| crystal | space group | case | expt. | theory | remark | result |
|---|---|---|---|---|---|---|
| MnBe2Sb | P3m1 | - | - | r2SCAN+rVV10 | - | max. atomic moment 3.42 Bohr magnetons; saturation magnetization 0.00 T; abs((N_↑ − N_↓)/(N_↑ + N_↓)) at EF 0.00 %; FM stabilisation energy against the most favourable competing order -39 meV per magnetic atom |
| WCuSi | P-3m1 | - | - | DFT-r2SCAN | - | theoretical energy band gap 0.0 eV |
| SrCuIn5 | Cm | - | - | DFT-r2SCAN | - | density 6.73 g/cm^3; signed distance to the hull of all other phases (positive above) 3 meV per atom; cohesive energy 2.84 eV/atom; DOS at the Fermi level 0.28 per eV per atom |
| CsNiO2 | C2/m | - | - | DFT-r2SCAN | - | atomic volume 22 Å³/atom |
| NiPd3S | R-3c | (11-23) surface, no spin | - | DFT-r2SCAN | - | electron work function 5.1 eV |
| NbCrSn4 | F222 | - | - | DFT-PBEsol | - | incompressibility 92 GPa |
| AgScO2 | R-3m | (10-17) surface | - | DFT-r2SCAN | - | γ_surf 0.6 J m⁻² |
| Co4H | Pm-3m | (211) slab | - | DFT-r2SCAN | - | γ_surf 2.2 J m⁻² |
| LaMn4Sb12 | Im-3 | - | - | DFT-r2SCAN | - | heat of formation -0.2 eV/atom |
| Na2Se2O7 | P-1 | - | - | r2SCAN0 | - | atomic volume 14 Å³/atom |
| hcp elemental iron | - | (10-12) slab | Fe (phase not stated): mean surface energy 2.1 J/m² (generally measured just below melting point) | DFT-r2SCAN | perhaps lowered by a distortion | γ_surf 1.6 J m⁻² |
| Mn2AlGe2 | Cmmm | - | - | DFT-r2SCAN | - | density 5.55 g/cm^3; signed distance to the hull of all other phases (positive above) 67 meV per atom; cohesive energy 3.69 eV/atom; DOS at the Fermi level 0.28 per eV per atom |
| PdGa2O3 | R-3m | - | - | DFT-r2SCAN | - | atomic volume 12 Å³/atom |
| PrNd3 | I4/mmm | (100) slab | - | DFT-r2SCAN | - | electron work function 2.7 eV |
| KTlBr4 | Pnna | - | - | r2SCAN+rVV10 | - | density 4.46 g/cm^3; signed distance to the hull of all other phases (positive above) -20 meV per atom; cohesive energy 2.61 eV/atom |
| K8MnGa7O16(OH)4 | P1 | (001) slab, NM calculation | - | DFT-r2SCAN | perhaps lowered by a distortion | γ_surf 0.1 J m⁻² |
| AgTiF6 | P4/m | - | - | r2SCAN+rVV10 | - | heat of formation -2.8 eV/atom |
| LaGaAl | I41md | - | - | DFT-r2SCAN | - | atomic volume 25 Å³/atom |
| CO2 (carbon dioxide) | C2 | - | - | optB86b-vdW | - | total magnetic moment per atom 0.0 μB/atom |
| Ru3H | P6_322 | (0001) slab | - | DFT-r2SCAN | - | γ_surf 1.7 J m⁻² |
| ThScPt2 | Fm-3m | - | - | DFT-r2SCAN | - | heat of formation -1.1 eV/atom |
| PtAg | P6_3/mmc | - | - | DFT-r2SCAN | - | theoretical energy band gap 0.0 eV |
| CdZn4O5 | P21 | - | - | DFT-r2SCAN | - | total magnetic moment per atom 0.0 μB/atom |
| Li2YbGeS4 | I-42m | - | - | r2SCAN+rVV10 | - | atomic volume 19 Å³/atom |
| RhVOF4 | Cc | - | - | r2SCAN+U | the magnetic order is undecided | total magnetic moment per atom 0.3 μB/atom |
| Cr2ZnGe | I4/mcm | - | - | DFT-r2SCAN | - | max. atomic moment 3.23 Bohr magnetons; saturation magnetization 0.00 T; abs((N_↑ − N_↓)/(N_↑ + N_↓)) at EF 0.00 %; FM stabilisation energy against the most favourable competing order -337 meV per magnetic atom |
| ZrTiO4 (zirconium titanate) | P2/c | - | ZrTiO4 (columbite-type (alpha-PbO2), disordered cations, Pbcn): bulk modulus 144 GPa (ceramic, 300 K, high-pressure x-ray diffraction) | DFT-r2SCAN | - | incompressibility 203 GPa |
| BaNb2Co2As4 | Imma | - | - | DFT-r2SCAN | the magnetic order is undecided | max. atomic moment 1.17 Bohr magnetons; saturation magnetization 0.14 T; abs((N_↑ − N_↓)/(N_↑ + N_↓)) at EF 7 %; FM stabilisation energy against the most favourable competing order 0.0 meV per magnetic atom |
| SrO2 | P-6m2 | - | SrO2 (I4/mmm): formation enthalpy -153.6 kcal/mol (298 K) | DFT-r2SCAN | - | heat of formation -1.9 eV/atom |
| LiNiMnRuO6 | R3 | (10-17) slab | - | r2SCAN+U | may be polar | γ_surf 1.1 J m⁻² |
| LiBiO2 | P4mm | - | - | r2SCAN+rVV10 | - | density 7.34 g/cm^3; signed distance to the hull of all other phases (positive above) 83 meV per atom; cohesive energy 4.00 eV/atom |
| Na2HfS3 | C2/m | - | - | DFT-HSE06 | - | theoretical energy band gap 3.0 eV |